Simulation summary

Calculations on Y4Rh2Pt in R-3m with DFT-r2SCAN yield a cell volume per atom of 22.8 Å³ per atom.
Calculations on GdYC₂I₂ in Cm with r2SCAN+rVV10 yield a cell volume per atom of 24.9 Å³ per atom.
Calculations on LiAc(CO₃)₂ in C2/c with DFT-r2SCAN yield a cell volume per atom of 12.0 Å³ per atom.
Calculations on NaLi₃Pa₂Te₆ in C2/m with r2SCAN+rVV10 yield a cell volume per atom of 29.5 Å³ per atom.
Calculations on LiPd₂Al₄ in R3̄m with DFT-r2SCAN yield a cell volume per atom of 15.3 Å³ per atom.
Calculations on Hf₂Mn₃Si in C2/m with DFT-r2SCAN yield a cell volume per atom of 15.1 Å³ per atom.
Calculations on TiNi₂Si₂ in I4/mmm with DFT-r2SCAN yield a cell volume per atom of 12.7 Å³ per atom.
Calculations on CsGaSbH in P3m1 with r2SCAN+rVV10 yield a cell volume per atom of 27.8 Å³ per atom.
With r2SCAN+rVV10, we obtain for Ca₄HgBr₈ in C2/m a cell volume per atom of 33.5 Å³ per atom.
Calculations on NaCrVF₆ in P3̄1c with r2SCAN+U yield a cell volume per atom of 12.8 Å³ per atom.
Calculations on Fe₄O₂(O₃)(AsO₄)₃(O₂)₂ in Cmm2 with r2SCAN+U yield a cell volume per atom of 18.6 Å³ per atom.
With DFT-r2SCAN, we obtain for BaNi4P2 in R-3m a cell volume per atom of 15.2 Å³ per atom.
Calculations on ZnPdF₅ in C2/c with DFT-r2SCAN yield a cell volume per atom of 13.7 Å³ per atom.
Calculations on SrNi₃(CO₃)₄ in R32 with r2SCAN+U yield a cell volume per atom of 10.3 Å³ per atom.
Calculations on ScTc₂O₈Cl in P3̄m1 with DFT-r2SCAN yield a cell volume per atom of 16.0 Å³ per atom.
Calculations on LaPt₃Ga₅ in Pnma with DFT-r2SCAN yield a cell volume per atom of 17.8 Å³ per atom.
Calculations on La₁₀Se₁₉ in P4₂/n with r2SCAN+rVV10 yield a cell volume per atom of 26.4 Å³ per atom.
Calculations on CaLaAsSe in R3m with r2SCAN+rVV10 yield a cell volume per atom of 28.0 Å³ per atom.
With DFT-r2SCAN, we obtain for RbPuO3 in Pm-3m a cell volume per atom of 15.8 Å³ per atom.
With DFT-r2SCAN, we obtain for ZrSiAs₂ in Pm a cell volume per atom of 18.7 Å³ per atom.
With DFT-r2SCAN, we obtain for Sm6RuO12 in R-3 a cell volume per atom of 14.4 Å³ per atom.
With DFT-r2SCAN, we obtain for Y₂Ti₄Ga₃C₃ in C2/c a cell volume per atom of 15.1 Å³ per atom.
Calculations on Cs₃WH₇ in Fmm2 with DFT-r2SCAN yield a cell volume per atom of 19.0 Å³ per atom.
Calculations on Mg₁₄CoCrO₁₆ in P4/mmm with r2SCAN+U yield a cell volume per atom of 9.4 Å³ per atom.
Calculations on YMg₃Ni₂ in C2/m with DFT-r2SCAN yield a cell volume per atom of 20.0 Å³ per atom.
With DFT-r2SCAN, we obtain for NASICON-type PbTi₄(PO₄)₆ a cell volume per atom of 13.1 Å³ per atom.
With DFT-r2SCAN, we obtain for Cs₂NpNb₃O₁₂ in R3̄m a cell volume per atom of 16.6 Å³ per atom.
With DFT-r2SCAN, we obtain for Y₃MgNi in P2₁/m a cell volume per atom of 26.8 Å³ per atom.
Calculations on CsCl-type OsAl with DFT-r2SCAN yield a cell volume per atom of 13.5 Å³ per atom.
With DFT-r2SCAN, we obtain for Ca₃Ag₇Ga₄ in C2/m a cell volume per atom of 20.2 Å³ per atom.
With DFT-r2SCAN, we obtain for α-KNO₃ in Pnma a cell volume per atom of 15.5 Å³ per atom. In experiments on it, the volume is 15.96 Å³/atom (298 K, diffraction).
With DFT-r2SCAN, we obtain for Sc₄CS₂ in Cmmm a cell volume per atom of 18.4 Å³ per atom.